DFT results

According to optB86b-vdW, Nb5MnRh4 in P4/mmm has a theoretical band gap of 0.00 eV.
According to evGW0@r2SCAN, orthorhombic Pb2SnS3 in Pmmn, No. 59 (under biaxial strain of -0.5% in the (001) plane) has a theoretical band gap of 1.15 eV.
At the revTPSS level, tetragonal Pb2HfNbSe6 in P4/mmm, No. 123 shows a theoretical band gap of 0.00 eV.
According to HSE06+D3(BJ), orthorhombic ZrTaVMoS8 in Pmm2, No. 25 has a theoretical band gap of 0.00 eV.
At the HSE level, Mg2Hg4Se5S in P1 shows a theoretical band gap of 0.90 eV.
According to HISS, trigonal NiAu2InBi in P3m1, No. 156 has a theoretical band gap of 0.00 eV.
According to SOGGA, Zr3Se2Te4 in P-3m1 (-2.25% biaxial strain in the (0001) plane) has a theoretical band gap of 0.00 eV.
At the GGA-PBEsol level, SiAs in Pnnm (at 8 GPa) shows a theoretical band gap of 0.00 eV. In experiments on SiAs (C2/m) at ambient pressure, the band gap is 1.45 eV (powder, diffuse reflectance).
According to HSE, pyrite-type PdSe2 (under uniaxial strain of +2% in the [010] direction, other dimensions fixed) has a theoretical band gap of 0.00 eV. Experiment gives PdSe2 (orthorhombic, Pbca) a band gap of 0.4 eV (polycrystal, thermal gap, p-type).
According to GGA-PBEsol, InGaNSb in Pmmm has a theoretical band gap of 0.00 eV.
According to DD-r2SCANH, GaAl4N5 in I4/m (-3% uniaxial strain along [100]) has a theoretical band gap of 5.43 eV.
At the PBE0 level, InGaAlSb3 in P3m1 shows a theoretical band gap of 1.03 eV.
At the TASK level, monoclinic SrAg2GeS3Se in P2_1, No. 4 shows a theoretical band gap of 1.47 eV.
According to GGA-PBEsol, CaK2I4 in C2/m (on the lattice of CaTl2I4) has a theoretical band gap of 3.41 eV.
According to rMS-RPBEl, orthorhombic Ti2Ru7 in Fmmm, No. 69 (keeping the Ti2Al7 lattice) has a theoretical band gap of 0.00 eV.
At the r²SCAN level, orthorhombic Ba2Lu2O5 in Ima2, No. 46 shows a theoretical band gap of 2.61 eV.